First-principles data

| crystal | symmetry | system | theory | remark | result | experiment |
|---|---|---|---|---|---|---|
| intermetallic Mg7Pt9 | P4/mmm | - | r²SCAN | - | crystallographic density D_x 12.97 g/cm3; decomposition energy ΔE_d (compound minus competing phases) 32 meV/atom; crystal binding energy relative to isolated atoms 4.75 eV atom⁻¹; N(E_F) 0.36 per eV per atom | - |
| SrAgScTeO6 | Pc | - | r²SCAN | - | volume 13 Å3/atom | - |
| Ba35GdGe15SiO4 | Pm | - | r²SCAN | - | enthalpy of formation -0.9 eV atom⁻¹ | - |
| Sr2Ta2O7 | Cmcm | - | HSE06 | - | volume 14 Å3/atom | Sr2Ta2O7 (Cmc21): volume = 13.84 Å³/atom (diffraction) |
| ScTa4Ge3 | I4/mcm | - | r²SCAN | - | net magnetic moment μ 0.0 μ_B/atom | - |
| Yb2GeS4 | Pnma | - | r2SCAN+rVV10 | - | enthalpy of formation -1.6 eV atom⁻¹ | - |
| Al4SiC4 | Pmmn | - | LDA | - | net magnetic moment μ 0.0 μ_B/atom | - |
| Li2Hf5B8 (lithium hafnium boride) | P-3m1 | - | PBEsol, for its lowest face | - | γ_s 0.45 J m⁻²; WF 3.06 eV | - |
| GdAl23GeSi5O48 | P1 | (001) slab | r²SCAN | - | γ_surf 1.1 J m⁻² | - |
| BaLa12Mn3Al4S28 | P3 | - | r²SCAN | the magnetic order is undecided | net magnetic moment μ 0.1 μ_B/atom | - |
| pyrochlore neodymium dititanate | - | (111) slab | r²SCAN | may be polar | γ_surf 1.3 J m⁻² | - |
| KNaTlGaF6 | P42/mmc | - | r²SCAN | - | rigidity modulus 26 GPa; tensile modulus 68 GPa | - |